WCo3Al2(101) [P4/mmm], t_film = 10.5 Å
functional: PBEsol
work function: 4.4 eV

Pd8In2Bi [Cmmm], point defect Zn_In, 1 of 6 replaced
functional: r2SCAN+SOC
density of states N(E) averaged over approximately EF ± 0.4 eV: 0.477 states/eV per atom

Ba2Se3 [I41md], (110) surface, 12.8 Å film
functional: mBEEF
remark: doubtful: it includes the strain energy of another functional's geometry
surface energy per unit area: 0.3 J m-2

YAu8Al4 [C2/m], point defect C_i×, 26-atom supercell, elemental reference states
functional: r²SCAN
energy of formation: 3.0 eV

V3GaC2 [P63/mmc]
functional: r²SCAN
lattice constant a: 2.919 Å
unit-cell edge length c: 17.60 Å

MgMnSe2O8 [I-4m2], point defect v_O× (site 2 of 2), 36-atom supercell, elemental reference states
functional: r²SCAN
energy of formation: 0.8 eV

Nb2Ni(100) [I4/mcm], t_film = 12.3 Å
functional: r²SCAN
calculated bandgap: 0.0 eV

Ba4Zn3 [R-3m], point defect v_Zn× (8-fold site), 28-atom supercell
functional: PBEsol
density of states N(E) averaged over approximately EF ± 0.4 eV: 1.109 states/eV per atom

Sr3Al2Sn2 [Immm]
functional: rev-vdW-DF2
density of states N(E) averaged over approximately EF ± 0.2 eV: 0.289 states/eV per atom

FrInO2 [I-42d], point defect v_O×, 32-atom supercell
functional: r²SCAN
mean radial displacement of the defect's first coordination shell (positive outward): -0.340 Å
maximum host-atom displacement: 0.485 Å

Cd5HgTe6 [P1], point defect Bi_Cd (site 4 of 5), 1 of 10 replaced
functional: HSE06
remark: doubtful: this method may have relaxed the cell to another structure than the given one
calculated maximum gap around the Fermi energy: 0.924 eV

BaAg2Al [P63/mmc], point defect In_Ag, 1 of 16 replaced
functional: r2SCAN+SOC
density of states N(E) averaged over approximately EF ± 0.4 eV: 0.518 states/eV per atom

Fr2NaFeCl6 [Fm-3m]
functional: MS1
maximum local spin moment: 4.039 Bohr magnetons

In2AlNAs2 [I-4m2], (100) surface, 5.9 Å film
functional: MACE-MPA-0 (machine-learned potential)
surface energy per unit area: 0.6 J m-2

OsCl4 (osmium tetrachloride) [Cmmm], point defect Bi_Os, 1 of 6 replaced
functional: HSE06+D3(BJ)
remark: doubtful: it includes the strain energy of another functional's geometry
substitution energy E_sub: -0.9 eV

As4Te3S3 [Cm]
functional: rev-vdW-DF2
remark: doubtful
direction-averaged hole mass mh (harmonic mean): 0.833 m0

Si7C2Ge5 [C2], Ga substituting for Si (site 4 of 4), 1 in 21
functional: LDA
remark: doubtful: it includes the strain energy of another functional's geometry
substitution energy E_sub: 0.5 eV

PtNi2 [C2/m]
functional: PBEsol
mean atomic volume: 12 Å³/atom

KNaZnO2(001) [C2/c], t_film = 8.9 Å
functional: HSE06
calculated minimum direct band gap: 2.997 eV

MnIr8 [I4/mmm], point defect N_i×, 27-atom supercell
functional: HSE03
density of states N(E) averaged over approximately EF ± 0.4 eV: 0.651 states/eV per atom
near-EF spin polarization: 15.25 %
total magnetic moment per cell: 3.051 Bohr magnetons
maximum local spin moment: 3.817 Bohr magnetons

TiCoGe [P63mc]
functional: HSE06
calculated bandgap: 0.0 eV

Rh4Co5 [I4/mmm]
functional: r²SCAN
lattice constant a: 7.920 Å
unit-cell edge length c: 3.600 Å
ρ: 10.39 g cm⁻³
mean nearest-neighbor separation: 2.566 Å
average distance between Rh and its 12 nearest neighbours: 2.618 Å

tetradymite-type Sb2SeTe2 [R-3m], As substituting for Sb, 3.85% As
functional: r2SCAN+D3(BJ)
calculated maximum gap around the Fermi energy: 0.244 eV
calculated energy separation between the highest filled and lowest empty states: 0.244 eV
observed: undoped Sb2SeTe2 (R-3m): band gap = 0.34 eV (296 K, optical transmission)

YbCuAs2 [P4/nmm], (100) surface, 3.9 Å film
functional: r2SCAN+SOC
density of states N(E) averaged over approximately EF ± 0.2 eV: 2.758 states/eV per atom

Ca2MgWN4 [Pmn21]
functional: r²SCAN
E_f: -1.2 eV per atom

Mg3Pb4S7 [R-3m], point defect v_S× (site 4 of 4), 42-atom supercell, elemental reference states
functional: r2SCAN+rVV10
remark: doubtful: it includes the strain energy of another functional's geometry
energy of formation: 4.0 eV

La4GeBiTe2 [P2/m], point defect In_Bi, 1 of 4 replaced
functional: HSE06
substitution energy E_sub: 2.0 eV

HfNiGe2(100) [Pmn21], t_film = 3.9 Å
functional: LDA
remark: doubtful
work function: 5.0 eV

Hf4CrN4 [I4/m]
functional: HSE06
density of states N(E) averaged over approximately EF ± 0.4 eV: 0.269 states/eV per atom
near-EF spin polarization: -11.36 %
maximum local spin moment: 2.554 Bohr magnetons

ScIn3GaN5(11-20) [R3m], t_film = 5.2 Å
functional: rMS-RPBEl
remark: doubtful: it includes the strain energy of another functional's geometry
surface energy per unit area: 1.3 J m-2

CaIrB(100) [C2/m], t_film = 3.5 Å
functional: r²SCAN
mean nearest-neighbor separation: 2.197 Å
separation of the film's two opposite outermost atomic planes: 1.970 Å
minimum nearest-neighbour distance: 1.877 Å

Ta3Nb4CN6 [I4mm]
functional: LDA
density of states N(E) averaged over approximately EF ± 0.4 eV: 0.400 states/eV per atom